First-principles data

Formula; Space group; System; Method; Remark; Average high-frequency dielectric constant; Static refractive index n(0) averaged over directions; experiment
GaCsC2S6; R-3; -; DFT (PBEsol); doubtful; 6.182; 2.486; -
zinc blende ZnS; F-43m; [110]–[001] shear strain: +4.5%; AK13; -; 4.809; 2.193; "unstrained ZnS (F-43m): refractive index = 2.364 (at 600 nm, minimum deviation in a prism); unstrained ZnS (zincblende, F-43m): electronic permittivity = 5.105 (polycrystal, CVD multispectral grade, high-frequency limit)"
Cs5CuO2Te; P4/mmm; -; r2SCAN+D3(BJ)-ATM; doubtful; 3.524; 1.877; -
ZnCdSSe; P-4m2; -; N12; doubtful; 6.401; 2.530; -